First-principles data

Cs2Cd3Te4 (space group Ibam), (001) surface by r2SCAN+rVV10 => valence band maximum below the vacuum level 3.1 eV
Ti3C2N (space group Immm) by r2SCAN => r2SCAN resistivity of a square wire of width 8 nm at room temperature 18.8 μΩ·cm
NaAgPdSe2 (space group Cmc21) by r2SCAN => rigidity modulus 14 GPa, Young's modulus (Y) 38 GPa
intermetallic ScNiSn (space group No. 189) by r2SCAN => volumetric mass density 7.02 g/cc, energy above the convex hull of competing phases -2 meV atom⁻¹, cohesive energy per atom 4.63 eV/atom, total density of states (TDOS) at E_F 0.29 per eV per atom
delafossite copper gallium oxide by HSE06 => theoretical band-gap energy 2.5 eV [lab value: band gap = 2.55 eV (powder, optical absorption)]
Cu3ScSe3 (space group R-3), temperature: 300, mass of: Se, mass: 32.1 by Boltzmann equation in the hybrid HSE06, with Se's mass set to 32.1 => mean frequency-normalised phonon broadening at room temperature from HSE06 Boltzmann transport with one element's atomic mass artificially changed 8.20 %
Hg₂Sn₂Sb₃P (space group No. 5) by r2SCAN+rVV10 (remark: without scattering by electrons; metallic, and in good metals electrons carry most of the heat; the lattice part leaves out scattering by electrons, so may be too high) => aa component of the lattice thermal conductivity tensor at room temperature (BTE with r2SCAN force constants) 0.71 W/(m·K), κ_ph(300 K) parallel to b from the Peierls–Boltzmann equation at the r²SCAN level 0.75 W/(m·K), κ_L along c at room temperature (r2SCAN-BTE) 0.74 W/(m·K), κ_L (avg., isotopically pure, 300 K, r2SCAN-BTE) 0.72 W/(m·K), maximum directional lattice thermal conductivity at room temperature from the Boltzmann transport equation with r2SCAN 0.76 W/(m·K)
spinel ZnSc₂Se₄ by DD-r2SCANH with spin-orbit coupling => DD-r2SCANH minimum direct gap minus fundamental gap 0.00 eV
lanthanum yttrium oxide (La₂YO₃) (space group No. 164) by r2SCAN => average volume per atom 16 Å³/atom
κ-Zr₉Mo₄O₃ by Boltzmann equation in r2SCAN => Wigner coherence term as a fraction of the total lattice thermal conductivity at room temperature (r2SCAN, Boltzmann transport) 3.81 %, mode-averaged phonon linewidth normalized by frequency at room temperature with the r2SCAN meta-GGA 0.6 %
NaBiPd2F8 (space group I422) by HSE06 => theoretical smallest direct band-gap energy E_g,dir 3.24 eV
orthorhombic distrontium silicide (space group No. 62), temperature: 900, carriers: electrons, doping: 19 by r2SCAN => AMSET input longitudinal modulus 56 GPa
rubidium cadmium oxide (Rb₂CdO₂) (space group No. 60), (001) facet by r2SCAN (remark: perhaps lowered by a distortion) => surface energy per unit area 0.4 J m⁻²
ZrNi4Zn (space group F-43m), (211) surface, no spin by r2SCAN => surface energy per unit area 2.3 J m⁻²
gallium bismuth arsenide (Ga₄Bi₃As) (space group No. 121) by r2SCAN+rVV10 => phonon mean free path at 50% cumulative lattice thermal conductivity at room temperature (BTE, r2SCAN) 321.1 nm, r2SCAN BTE 4ph share of heat-carrying phonon scattering at room temperature 24.0 %
Pt6Si5 (space group P21/m) by r2SCAN => bulk modulus B_0 198 GPa